Simulation summary

r²SCAN+rVV10 gives SC16 GaAs a cell volume per atom of 20.8 Å^3/atom. In the lab, GaAs (F-43m) shows a volume of 22.59 Å³/atom (diffraction).

r2SCAN predicts that MgHg2Se3 in Imm2 has a bulk modulus B of 49 GPa.

r²SCAN+U predicts that tetragonal V₂MgO₄ in I4₁/a has a bulk modulus B of 177 GPa.

r²SCAN+rVV10 predicts that rhombohedral Sc₂AsS in R-3m has a magnetization M of 0.00 Bohr magnetons per atom.

r2SCAN gives the (100) facet of orthorhombic FeV₂Si in Ama2 a work function Φ of 3.80 eV.

r²SCAN+rVV10 gives the neutral tellurium vacancy in rhombohedral Ge₄Te₃Se in R3m a net magnetic moment of the vacancy supercell relative to the pristine supercell of 0.00 μB.

HSE06 gives orthorhombic WBi₂O₆ in Aea2 a magnetization M of 0.00 Bohr magnetons per atom.

r²SCAN+rVV10 gives monoclinic Ir₂S₇ in P2₁/m a crystal density of 5.75 g/cm3, a formation energy ΔEcp relative to the most competing phases of -3 meV per atom and an atomisation energy per atom of 4.46 eV atom⁻¹.

r2SCAN predicts that triclinic Nb₅Ba₆S₁₇ in P1 has a crystal density of 4.32 g/cm3, a formation energy ΔEcp relative to the most competing phases of 32 meV per atom and an atomisation energy per atom of 5.11 eV atom⁻¹.

r2SCAN predicts that orthorhombic Li₂C₂ in Immm has a cell volume per atom of 11.7 Å^3/atom. Experimentally, it has a volume of 11.99 Å³/atom (diffraction).

r2SCAN predicts that the (110) facet of orthorhombic In₄Pt₄Sr₃ in Immm has a γ_surf of 0.87 J m⁻².

r2SCAN predicts that the (010) facet of double perovskite TaScCa₂O₆ has a γ_surf of 1.42 J m⁻².